Calculated properties

Task: estimate the MACE-MPA-0 (machine-learned potential) result for BiNbO4 (space group Cmmm) (remark: without LO-TO splitting).
Answer: highest zone-center phonon frequency 707 cm-1
Measurements on BiNbO4 (Pnna) find a highest zone-centre phonon of 894 cm⁻¹ (powder, Raman scattering at room temperature).

Task: estimate the DFT (r2SCAN) result for Cr2V3Ba5O15 (space group Cm).
Answer: largest spin moment on one atom 2.720 μB